DFT results

trigonal Cd1 S2 Zn1 (P3m1) by PBEsol+D3 → theoretical minimum direct energy gap 1.390 eV
W4S3Se5 (P3m1), P3m1 order with 25% unlike pairs by PBE+D3(BJ) → cell volume per atom 18.9 Å^3/atom
tetragonal As1 Bi4 (I4/mmm) by PBE → GH 14.42 GPa, Hill Young's modulus EH 36.17 GPa, elastic modulus C11 38.94 GPa, elastic modulus C12 14.09 GPa, elastic modulus C13 17.86 GPa, elastic modulus C33 44.65 GPa
monoclinic Hg3 S4 Zn1 (Cm) by PBEsol → average Hg-site bond length (4 nearest neighbors) 2.542 Å
rhombohedral Li2 Nb1 O6 Ta1 (R3) by LDA → cell volume per atom 10.2 Å^3/atom
monoclinic Ge1 S1 Se1 Sn1 (Pm) by HSE06@PBE → theoretical minimum direct energy gap 1.409 eV
tetragonal Ba1 O6 Sr1 Ti2 (P4mm) by PBEsol → electron effective mass 0.61 mₑ
ZrSiC2 (R3m) by PBEsol (remark: without LO-TO splitting) → highest phonon wavenumber at q = 0 (without LO–TO splitting) 765 1/cm
orthorhombic P2 S6 Zr1 (Fdd2) by PET-MAD-S 1.6 (machine-learned potential) → cell volume per atom 28.0 Å^3/atom
tetragonal Co1 Fe6 Pt1 (P4/mmm), (110) plane strained biaxially by -1.5% by PBEsol → cell volume per atom 11.6 Å^3/atom
L12 Ni3Pd (Pm-3m), ferromagnetically ordered by PBE → heat of formation 0.03 eV/atom
CrSb2 (Pnnm) by LDA (remark: not the ground state) → cell volume per atom 21.2 Å^3/atom; vs experiment: volume = 22.59 Å³/atom (diffraction)
tetragonal O8 S1 Te3 Y8 (P4/mmm), at 2 GPa by rSCAN → theoretical VBM–CBM gap 1.43 eV
cubic SrMoO3 by LAK → average DOS within approximately ±0.2 eV of the Fermi level 0.379 states/eV per atom
rhombohedral Al2 Hf1 O6 Sr1 (R32) by LDA → heat of formation -3.47 eV/atom
monoclinic N1 O8 Ta1 Y2 (Cm) by r2SCAN → theoretical minimum direct energy gap 0.640 eV
trigonal Co2 Ge2 Mn1 Ru1 (P-3m1) by PBE → heat of formation -0.20 eV/atom
rhombohedral Ge1 Sb2 Te4 (R-3m) by LDA → cell volume per atom 28.8 Å^3/atom
orthorhombic Mn1 S1 (Cmc2_1), under uniaxial strain of -1.5% in the [100] direction by PBEsol → lattice parameter along the a axis 3.762 Å, cell length b 6.450 Å, c-axis lattice parameter 6.359 Å, crystal density 3.744 g/cm³, average nearest-neighbour interatomic distance 2.313 Å, distance from sulfur to the closest atom in its first coordination shell 2.313 Å; vs experiment: unstrained Mn1 S1 (cubic): density = 3.99 g/cm³ (298 K)
orthorhombic Ge3 Si5 (Pmm2) by PBEsol → GH 57.54 GPa, Hill Young's modulus EH 140.6 GPa, ν (Hill average) 0.222, empirically estimated Vickers hardness 8.688 GPa, longitudinal sound velocity vl (polycrystalline) 6.736 km/s
trigonal Al1 C1 Hf1 Ta1 (P-3m1), P-3m1 site ordering, fraction of unlike pairs = 17% by r2SCAN → crystal density 10.82 g/cm³, average nearest-neighbour interatomic distance 2.375 Å, lattice parameter along the a axis 3.156 Å, c-axis lattice parameter 28.36 Å
monoclinic O2 Si1 (C2/c) by HSE06@PBE → theoretical minimum direct energy gap 7.627 eV; vs experiment: O2 Si1 (P42/mnm): optical gap = 8.75 eV (single crystal, 290 K, optical absorption threshold)
triclinic Al1 Cu1 (P-1), under uniaxial strain of -1% in the [001] direction by r2SCAN → average DOS within approximately ±0.2 eV of the Fermi level 0.199 states/eV per atom, E_strained − E_unstrained 1.032 meV per atom, applied uniaxial stress (σ > 0 for tension) -2.229 GPa
hexagonal Br2 P2 Sb1 V1 (P-6m2) by revPBE → theoretical VBM–CBM gap 0.00 eV